First-principles data

| Crystal | Space group | System | Functional | Remark | Result | experiment |
|---|---|---|---|---|---|---|
| WNbC | #156 | - | r2SCAN meta-GGA | - | V/N 13.2 Å³/atom | - |
| Sr3MgPtO6 | #167 | +0.8% uniaxial deformation along [1-100] | DFT-LDA | - | lattice parameter a 9.528 angstrom; cell parameter along the c axis 11.00 angstrom; density 6.699 g/cm^3; average nearest-neighbor distance ⟨d_NN⟩ 2.137 angstrom; shortest Mg–X distance (X in the first shell) 2.138 angstrom; first-shell Mg bond distance (max.) 2.144 angstrom | unstrained Sr3MgPtO6 (R-3c): a = 9.643, c = 11.111 Å (293 K, diffraction) |
| Ba2TiZrO6 | #123 | under uniaxial strain of +2% in the [100] direction, other dimensions fixed | r2SCAN meta-GGA | - | strain energy per atom 5.300 meV atom⁻¹; uniaxial stress σ (positive in tension) 6.034 GPa | - |
| LaVS4 | #10 | at the lattice parameters of LaVSe4 | PBE+D3(BJ) | - | average nearest-neighbor distance ⟨d_NN⟩ 2.376 angstrom; mean first-shell distance ⟨R⟩ for the S site 2.417 angstrom | - |
| Co6TiSiGe5 | #183 | - | PET-OMat-S (machine-learned potential) | - | V/N 12.8 Å³/atom | - |
| Zr2CSn MAX phase | - | - | SevenNet-0 (machine-learned potential) | - | V/N 18.3 Å³/atom | - |
| Tl3AsO3 | #160 | - | DFT (PBEsol) | - | E_f -0.85 eV/atom | - |
| RbH8InN4 | #85 | - | DFT (PBE) | doubtful: it includes the strain energy of another functional's geometry | E_f -0.40 eV/atom | - |
| HfSnN2F2 | #115 | - | HSE06 hybrid DFT | - | calculated E_g^dir 3.008 eV | - |
| PdNiGeSi | P4mm | - | SevenNet-0 (machine-learned potential) | - | elastic stiffness coefficient c44 17.28 GPa; ν_VRH 0.440 | - |
| SnSi7 | #215 | at the lattice parameters of Si7Ge | GFN1-xTB (tight binding) | - | arithmetic mean of the Voigt and Reuss shear moduli 38.24 GPa; E_VRH 101.8 GPa; elastic stiffness coefficient c11 138.5 GPa; elastic stiffness coefficient c12 80.75 GPa; elastic stiffness coefficient c44 46.14 GPa; ν_VRH 0.330 | - |
| CaPbF4 | #123 | - | PET-MAD-S 1.6 (machine-learned potential) | - | bulk modulus B_0 77 GPa | - |